First-principles data

[PET-OMat-S (machine-learned potential)] hexagonal Cl1 Hf2 N1 [P-6m2, no. 187]: cell volume per atom = 14.9 Å³/atom
[PET-OMat-S (machine-learned potential)] ZrHfSiGe [Pmmm]: cell volume per atom = 18.6 Å³/atom
[PET-MAD-S 1.6 (machine-learned potential)] In2GaAl5N8 [P3m1], +1.6% biaxial strain in the (0001) plane: cell volume per atom = 12.0 Å³/atom
[vdW-DF-C09] orthorhombic CuBiS2 (copper bismuth sulfide) [Amm2, no. 38]: cell volume per atom = 20.1 Å³/atom [experiment: CuBiS2 (Pnma): volume = 21.85 Å³/atom (diffraction)]
[DFT-PBE] cubic CaTiO3: cell volume per atom = 11.7 Å³/atom [experiment: CaTiO3 (Pnma): volume = 11.17 Å³/atom (diffraction)]
[DFT (r2SCAN)] trigonal Ge1 Hf2 O6 [P-3m1, no. 164]: cell volume per atom = 10.1 Å³/atom
[MACE-MPA-0 (machine-learned potential)] tetragonal Rh-Cu-Al compound RhCuAl4 [I422, no. 97], uniaxial [110] strain of +1%: cell volume per atom = 15.3 Å³/atom
[PET-OMAD-S (machine-learned potential)] Ti2InC [P63/mmc], +0.75% biaxial strain in the (11-20) plane: cell volume per atom = 14.8 Å³/atom